Simulation summary

r2SCAN+rVV10 run on LiC5H3O2N4·2H2O (No. 1) (remark: without LO-TO splitting) finished: highest zone-center phonon = 3458 cm⁻¹
DFT-r2SCAN run on δ-molybdenum mononitride (No. 186) (remark: has imaginary modes; without LO-TO splitting) finished: highest zone-center phonon = 646 cm⁻¹
DFT-r2SCAN run on Cu2(PO4)(OH) (P21/c) (remark: without LO-TO splitting) finished: highest zone-center phonon = 3622 cm⁻¹; vs measured: Cu2(PO4)(OH) (Pnnm): highest zone-centre phonon 3470 cm⁻¹ (powder, FTIR transmission)
r2SCAN+rVV10 run on C8H16B2CaN4 (No. 68) (remark: has imaginary modes; without LO-TO splitting) finished: highest zone-center phonon = 3191 cm⁻¹
DFT-r2SCAN run on Na2PtC2 (No. 164) (remark: without LO-TO splitting) finished: highest zone-center phonon = 1854 cm⁻¹; vs measured: highest zone-centre phonon 1845 cm⁻¹ (powder, Raman)
r2SCAN+rVV10 run on Ca4GeSe5 (No. 79) (remark: without LO-TO splitting) finished: highest zone-center phonon = 213 cm⁻¹
DFT-r2SCAN run on Sr3LaZnRuO8 (No. 38) (remark: has imaginary modes; without LO-TO splitting) finished: highest zone-center phonon = 771 cm⁻¹
DFT-r2SCAN run on LaBiO3 (No. 161) (remark: without LO-TO splitting) finished: highest zone-center phonon = 546 cm⁻¹
DFT-r2SCAN run on MgCdS2 (I-42d) (remark: without LO-TO splitting) finished: highest zone-center phonon = 350 cm⁻¹
r2SCAN+U run on Nb4VO12 (No. 1) (remark: without LO-TO splitting) finished: highest zone-center phonon = 955 cm⁻¹
r2SCAN+U run on MoO2 (molybdenum dioxide) (No. 225) (remark: without LO-TO splitting) finished: highest zone-center phonon = 607 cm⁻¹; vs measured: MoO2 (monoclinic, P21/c): highest zone-centre phonon 740 cm⁻¹ (film, Raman spectroscopy)
r2SCAN+U run on MgMnAsO6 (No. 163) (remark: without LO-TO splitting) finished: highest zone-center phonon = 710 cm⁻¹
DFT-r2SCAN run on YHfF7 (No. 4) (remark: without LO-TO splitting) finished: highest zone-center phonon = 647 cm⁻¹
DFT-r2SCAN run on LaNi2B2C (lanthanum nickel borocarbide) (No. 139) (remark: without LO-TO splitting) finished: highest zone-center phonon = 1258 cm⁻¹
r2SCAN+rVV10 run on TeO2 (tellurium dioxide) (No. 62) (remark: without LO-TO splitting) finished: highest zone-center phonon = 786 cm⁻¹; vs measured: TeO2 (P43212): highest zone-centre phonon 786 cm⁻¹ (single crystal, 85 K, Raman scattering)
DFT-r2SCAN run on alpha-Na2MgPb (remark: without LO-TO splitting) finished: highest zone-center phonon = 225 cm⁻¹